Simulation summary

AM05 run on CaGa3Al in I4mm, at 4 GPa finished: mean density of states in a window of roughly ±0.2 eV centred on EF = 0.179 states/eV per atom
HSE06 run on KAuI2 (potassium diiodoaurate) in P63/mmc finished: computed direct band gap = 4.113 eV
HSE06 run on Zn3Al2S5Se in R3, -1% biaxial strain in the (0001) plane finished: computed band gap = 3.5 eV
HSE06 run on Ba2As in I4/mmm, +3% biaxial strain in the (100) plane, other dimensions held (remark: without LO-TO splitting) finished: ω_max(Γ) = 122 cm⁻¹
MACE-MPA-0 (machine-learned potential) run on Ta2VCo2Ru in C2/m finished: lowest zone-centre optic mode frequency (negative when imaginary) = 79.77 cm⁻¹
rVV10 run on IO2F (iodyl fluoride) in Cc, +2% biaxial strain in the (010) plane (remark: without LO-TO splitting) finished: ω_max(Γ) = 819 cm⁻¹
HSE06 run on InCuCa2 in P4/mmm (remark: doubtful: it includes the strain energy of another functional's geometry) finished: ΔEf = -0.2 eV atom⁻¹
r2SCAN run on Al3InP2As2 in Amm2 finished: lattice parameter a = 4.008 angstrom, lattice constant b = 8.045 angstrom, lattice parameter c = 11.36 angstrom, crystal density = 3.697 g/cm^3, mean nearest-neighbor separation = 2.428 angstrom, distance from phosphorus to the closest atom in its first coordination shell = 2.396 angstrom
PBEsol run on Tl4Pt2S2TeSe in Cm finished: ΔEf = -0.3 eV atom⁻¹
PET-OMAD-S (machine-learned potential) run on GaAl5As6 in Pmm2 finished: volume = 23 Å³ per atom
PBEsol run on Al3GaBP5 in R3m (remark: doubtful) finished: ε(0) = 11
rVV10 run on GaCuNi in Amm2 finished: volume = 15 Å³ per atom
WC run on GaIr2Sc in Fm-3m, -1% biaxial strain in the (110) plane finished: mean density of states in a window of roughly ±0.2 eV centred on EF = 0.108 states/eV per atom
r2SCAN-L run on CoCu3 in Pmmm finished: net magnetization = 0.4 μ_B/atom
MS2 run on B2 GaCo finished: mean density of states in a window of roughly ±0.2 eV centred on EF = 0.571 states/eV per atom, average Fermi velocity = 2.381 10⁵ m/s
r2SCAN run on CuIrSc in Cmcm finished: ΔEf = -0.6 eV atom⁻¹
HSE06 run on Li2TlPO4 in I-42m finished: lowest zone-centre optic mode frequency (negative when imaginary) = 45.94 cm⁻¹
PET-OMAD-S (machine-learned potential) run on Al2GaAs2Sb in Imm2 finished: bulk modulus = 60 GPa
PBEsol run on Be8Se7O in P3m1 finished: ε(0) = 9
r2SCAN run on CaK2Te2 in Ibam finished: ΔEf = -1.4 eV atom⁻¹
PBEsol run on Zr2VIn in P4/mmm, on the lattice of Zr2TaIn finished: mean density of states in a window of roughly ±0.2 eV centred on EF = 1.114 states/eV per atom, average Fermi velocity = 2.303 10⁵ m/s, degree of spin polarisation around EF = -35.33 %, largest on-site spin moment = 0.969 Bohr magnetons, direction-averaged Drude plasma frequency = 3.038 eV, bare in-plane plasma frequency ωp,ab = 3.338 eV
HSE06+D3 run on S (sulfur) in Cmcm, at 8 GPa finished: volume = 19 Å³ per atom; vs measured: S (Fddd) at ambient pressure: volume = 25.52 Å³/atom (diffraction)
r2SCAN run on Ag2ScYSr2Se6 in Cm finished: effective mass of electrons = 0.49 mₑ
HSE06 run on Ta3C2S in P63/mmc, on the lattice of Ta3B2S finished: computed band gap = 0.0 eV